[PBEsol] trigonal ordered Sc0.5In0.5N (space group P3m1), (1,1) superlattice: average electronic part of the relative permittivity = 6.932, zero-frequency electronic refractive index (directional average) = 2.633
[LDA] Pd4SnPbGe2 (space group Pm), 1 + 1 superlattice: density of states N(E) averaged over approximately E_F ± 0.4 eV = 0.280 states/eV per atom
[PBEsol] monoclinic PdNiPt2Ge2Si2 (space group Pm), (1,1) superlattice: density of states N(E) averaged over approximately E_F ± 0.4 eV = 0.293 states/eV per atom
[PBEsol] ZrSnSi4C2Ge4 (space group Pmm2), 2 + 2 superlattice (remark: doubtful): density of states N(E) averaged over approximately E_F ± 0.4 eV = 0.351 states/eV per atom
[r2SCAN] orthorhombic WMoZr2Ge4Si4 (space group Pmm2), (1,1) superlattice: crystallographic density D_x = 7.641 g/cc, average nearest-neighbor distance ⟨d_NN⟩ = 2.732 angstrom, unit-cell edge length a = 4.720 angstrom, unit-cell edge length b = 4.744 angstrom, c lattice constant = 8.396 angstrom, W–neighbour distance averaged over the 10 closest atoms = 2.760 angstrom
[PBE+D3(BJ)] trigonal VGeSe4 (space group P-3m1), (1,1) superlattice: crystallographic density D_x = 5.911 g/cc, average nearest-neighbor distance ⟨d_NN⟩ = 2.526 angstrom, unit-cell edge length a = 3.502 angstrom, c lattice constant = 11.62 angstrom, V–neighbour distance averaged over the 6 closest atoms = 2.516 angstrom, Ge–neighbour distance averaged over the 6 closest atoms = 2.537 angstrom
[PBE+D3(BJ)] InTe, 2D slab, 2L, θ = 180°, Te-over-hollow registry: interlayer binding energy of the bilayer = 0.313 J/m²
[PBE+D3(BJ)] SnS2, 2D slab, 2L, parallel, top-layer S over bottom-layer Sn: unit-cell edge length a = 3.659 angstrom, average nearest-neighbor distance ⟨d_NN⟩ = 2.579 angstrom, geometric thickness (center to center of the outermost atoms) = 8.904 angstrom, interlayer separation d (center to center) = 5.942 angstrom
[PBE] A15 IrNb3: V/N = 17.2 Å³/atom [measured: volume = 16.92 Å³/atom (diffraction)]
[SevenNet-l3i5 (machine-learned potential)] hexagonal BaAsP (space group P6/mmm), (1,1) superlattice: V/N = 27.8 Å³/atom
[rev-vdW-DF2] Cr2Se2Te, sheet, two layers, turned 180°, Te over Se (remark: doubtful): vacuum work function = 5.37 eV
[EAM (force field)] tetragonal NiPtFe2 (space group P4/mmm): V/N = 11.7 Å³/atom
[PBE+D3(BJ)] WSeTe, 2D slab, bilayer, one layer rotated by 180°, Te directly above Se: computed energy gap = 0.84 eV
[GLLB-SC] Si3H, 2D slab, untwisted bilayer, H facing a hollow of the other layer: computed minimum direct band gap = 2.129 eV
[r2SCAN] cubic TiBaO3 (space group Pm-3m): V/N = 12.7 Å³/atom [measured: volume = 12.86 Å³/atom (diffraction)]
[PBEsol] tetragonal TiGeO4 (space group I-4m2), (1,1) superlattice: static ε_r = 16.9
[PBE] K2TaNbO6 (space group Pmm2), 1 + 1 superlattice: V/N = 13.2 Å³/atom
[PBEsol] monoclinic Pt2Ni2GeSi3 (space group Pm), (1,1) superlattice: Ni–neighbour distance averaged over the 10 closest atoms = 2.559 angstrom, Pt–neighbour distance averaged over the 10 closest atoms = 2.622 angstrom
[PBEsol] matlockite-type BaFBr (space group P4/nmm): hole effective mass (harmonic mean over directions) = 1.027 m_e, highest zone-center phonon frequency of the computed cell = 262.4 1/cm
[PBE] monoclinic PdNiPt2Ge4 (space group Pm), (1,1) superlattice: crystallographic density D_x = 10.94 g/cc, average nearest-neighbor distance ⟨d_NN⟩ = 2.470 angstrom, unit-cell edge length a = 5.705 angstrom, unit-cell edge length b = 3.657 angstrom, c lattice constant = 6.155 angstrom, cell angle beta (conventional cell) = 90.12 degrees
[r2SCAN] monoclinic Pb4C2SiGe (space group Pm), (1,1) superlattice (remark: doubtful: it includes the strain energy of another functional's geometry): E_form = 1.03 eV/atom
[r2SCAN] FeI2, 2D slab, bilayer, parallel stacking, I over I: vacuum work function = 4.98 eV
[r2SCAN] AlGaSb2 (space group P3m1), 1 + 1 superlattice: crystallographic density D_x = 4.835 g/cc, average nearest-neighbor distance ⟨d_NN⟩ = 2.664 angstrom, unit-cell edge length a = 4.341 angstrom, c lattice constant = 7.161 angstrom, Ga–neighbour distance averaged over the 4 closest atoms = 2.664 angstrom, Al–neighbour distance averaged over the 4 closest atoms = 2.670 angstrom
[LAK] SnSiCS, 2D slab (remark: doubtful): conduction band minimum below the vacuum level = 3.29 eV
[RPBE] hexagonal BiAgBa (space group P63/mmc): Hill-averaged shear modulus G_H = 21.00 GPa, isotropic Young's modulus in the Voigt–Reuss–Hill (VRH) scheme = 52.01 GPa, C11 = 77.32 GPa, C12 = 28.21 GPa, C13 = 15.37 GPa, C33 = 42.65 GPa
[PBE] monoclinic ordered NbAs0.5P0.5 (space group Cm): V/N = 16.8 Å³/atom
[HSE06@PBE] cubic PbCsBr3 (space group Pm-3m): computed energy gap = 2.26 eV
[HSE06+D3(BJ)] Bi2S3, 2D slab, parallel-stacked bilayer with S directly above non-interfacial S: ionization potential = 6.46 eV
[WC] BiSnSbTe4, 2D slab, bilayer, parallel stacking, Te over Te (remark: doubtful): ionization potential = 5.00 eV
[PBE] L10 PdNi, (1,1) superlattice: crystallographic density D_x = 10.36 g/cc, average nearest-neighbor distance ⟨d_NN⟩ = 2.631 angstrom, unit-cell edge length a = 2.709 angstrom, c lattice constant = 3.608 angstrom, Pd–neighbour distance averaged over the 12 closest atoms = 2.657 angstrom, Ni–neighbour distance averaged over the 12 closest atoms = 2.657 angstrom
[r2SCAN] PtSSe, sheet, two layers, parallel, S over Pt: computed energy gap = 0.91 eV
[PBEsol] AuNiPdGe (space group P3m1): unit-cell edge length a = 2.870 angstrom, c lattice constant = 8.213 angstrom, crystallographic density D_x = 12.32 g/cc, average nearest-neighbor distance ⟨d_NN⟩ = 2.521 angstrom, Ge–neighbour distance averaged over the 3 closest atoms = 2.339 angstrom